Calculated properties

When orthorhombic Ba<sub>2</sub>Se<sub>3</sub> [Cmc2<sub>1</sub>] is calculated with MS1, the V/N is 34 Å³ per atom.
When monoclinic GaCsTe<sub>2</sub> [C2] is calculated with SOGGA, the V/N is 45 Å³ per atom. As measured, GaCsTe2 (C2/c) has a volume of 38.40 Å³/atom (diffraction).
We ran PBEsol+U on layered LiCoO2 [R-3m] (+3.6% uniaxial strain along [1-100], other dimensions held) and found that its E<sub>strain</sub> is 10.90 meV/atom and its axial stress under uniaxial loading (tensile positive) is 12.78 GPa.
When tetragonal Pd<sub>3</sub>NbMg<sub>2</sub> [P4/mmm] is calculated with r2SCAN, the mean density of states in a window of roughly ±0.2 eV centred on E<sub>F</sub> is 0.381 states/eV per atom.
When Zn3S2Se [R3m] is calculated with PBEsol on HSE06 bands with spin–orbit coupling, the direction-averaged μ<sub>e</sub> at room temperature is 473.7 cm²/(V s), the basal-plane electron mobility at room temperature is 468.9 cm²/(V s), the μ<sub>e</sub>,∥c (300 K) is 483.1 cm²/(V s), the mean electron mobility in the plane of strain at room temperature is 468.9 cm²/(V s), the μ<sub>e</sub> at room temperature (⊥ strained plane) is 483.1 cm²/(V s) and the one-third of the trace of the hole mobility tensor at room temperature is 51.19 cm²/(V s).
When orthorhombic ReLaSi<sub>2</sub> [Cmcm] is calculated with r2SCAN, the V/N is 20 Å³ per atom.
We ran HISS on trigonal SnAu<sub>2</sub>STe<sub>2</sub> [P3m1] and found that its mean density of states in a window of roughly ±0.2 eV centred on E<sub>F</sub> is 0.444 states/eV per atom.
When tetragonal Ni<sub>2</sub>CaBaSi<sub>2</sub> [P4mm] is calculated with PBEsol+DMFT, the largest screened d-shell local moment in the paramagnetic phase is 0.061 μ_B, the largest instantaneous d-electron local moment is 0.969 μ_B and the quasiparticle mass enhancement is 1.110.
When tetragonal Mg<sub>2</sub>SiGeP<sub>4</sub> [I-4] is calculated with PBEsol, the Debye temperature Θ<sub>D</sub> from the average sound velocity is 409.8 K.
We ran PBEsol on Ti3V2WRh3Ga3 [Imm2] and found that its formation enthalpy is -0.4 eV/atom.
When tetragonal NbAlSr<sub>2</sub>O<sub>6</sub> [I4/m] is calculated with r2SCAN (remark: doubtful), the m<sub>h</sub>* (harmonic average over directions) is 1.168 m₀, the Hill shear modulus is 116.7 GPa, the E<sub>Hill</sub> is 289.3 GPa, the C<sub>11</sub> is 347.3 GPa and the C<sub>12</sub> is 89.98 GPa.
When tetragonal TaHf<sub>3</sub>C<sub>4</sub> [I4/mmm] is calculated with PET-OMat-S (machine-learned potential), the Hill shear modulus is 184.8 GPa, the E<sub>Hill</sub> is 445.5 GPa, the C<sub>11</sub> is 542.2 GPa, the C<sub>12</sub> is 105.7 GPa, the C<sub>13</sub> is 106.8 GPa and the C<sub>33</sub> is 546.2 GPa.
When tetragonal Au<sub>8</sub>NiMnSc<sub>2</sub> [I4/mmm] is calculated with r2SCAN+rVV10, the calculated energy band gap is 0.0 eV.
When tetragonal Ga<sub>3</sub>InN<sub>4</sub> [P-4m2] (+0.75% strain applied along the [100] axis) is calculated with GFN1-xTB (tight binding), the V/N is 14 Å³ per atom.
We ran HSE06 on CaGa3Al [I4mm] (on the lattice of BaGa3Al) and found that its calculated energy band gap is 0.0 eV.
When MgZr3N [Pmmm] (-1.2% biaxial strain in the (100) plane) is calculated with r2SCAN+SOC, the V/N is 19 Å³ per atom.